First-principles data

Calculations on a sheet of 2H beta-gallium monoselenide (3-layer-thick film) with PBE+D3(BJ) yield a calculated E_gap of 1.32 eV. Experiment gives GaSe (P63/mmc) a band gap of 2.3 eV (film, 3 layers, 77 K, scanning tunnelling spectroscopy).
With rev-vdW-DF2, we obtain for a sheet of In4SSeTe2 [Cm, monoclinic] (1 ML) (remark: doubtful) an electron affinity of 4.49 eV.
With r2SCAN, we obtain for GeNi2Si(010) surface [P21/m, monoclinic] (3.4 Å thin film) (remark: doubtful: it includes the strain energy of another functional's geometry) an E_surf of 1.56 J m⁻².
Calculations on rock-salt carborundum(001) surface [Fm-3m, cubic] (4.1 Å thin film) with PBE+D3 yield a DOS near EF (about ±0.2 eV) of 0.558 states/eV per atom.
Calculations on L11 PdPt(11-20) surface (7.0 Å thin film) with LDA (remark: doubtful: it includes the strain energy of another functional's geometry) yield an E_surf of 2.52 J m⁻².
Calculations on orthorhombic disilver sulfate(010) surface [Fddd, orthorhombic] (8.5 Å thin film) with r2SCAN yield an avg. NN distance rNN of 1.730 Å, a distance between the top and bottom atomic planes of the slab of 7.247 Å and a min. internuclear distance of 1.475 Å.
Calculations on a sheet of 2H-cadmium diiodide [P-3m1, trigonal] (4-layer-thick film) with HSEsol yield a calculated E_gap of 3.22 eV. As measured, CdI2 (P-3m1) has a band gap of 3.48 eV (an indirect gap, at 77 K, by optical absorption, on a single crystal).
Calculations on hcp elemental lead(0001) surface [P63/mmc, hexagonal] (8.9 Å thin film) with PBE yield a vacuum work function of 4.09 eV. Experimentally, Pb (Fm-3m) has a work function of 4.2 eV.
Calculations on beta-trisilicon tetranitride(0001) surface (7.3 Å thin film) with PBE yield an electron affinity of 3.81 eV. Measurements on Si3N4 (amorphous) find an electron affinity of 2.1 eV.
With LDA, we obtain for AlMnNi(11-20) surface [P63/mmc, hexagonal] (8.3 Å thin film) (remark: doubtful: it includes the strain energy of another functional's geometry) an E_surf of 2.49 J m⁻².
Calculations on NiSiTa(110) surface [F-43m, cubic] (6.0 Å thin film) with WC yield a calculated E_gap of 0.00 eV.
With RPBE, we obtain for CuNa2O2(010) surface [Immm, orthorhombic] (6.8 Å thin film) (remark: doubtful) an E_surf of 0.68 J m⁻².
Calculations on MgNb2O5 [Cmcm, orthorhombic] with PBEsol yield an E_form of -2.61 eV/atom.
With PBE, we obtain for the (010) surface of IrPt [Pmmn] (9.6 Å film) a vacuum work function of 5.59 eV.
Calculations on the (11-20) surface of InAlPAs [P3m1] (10.3 Å film) with PBE yield an E_surf of 0.51 J m⁻².
With PBE, we obtain for anhydrous calcium sulfate(110) surface [F-43m, cubic] (9.1 Å thin film) an electron affinity of 2.62 eV.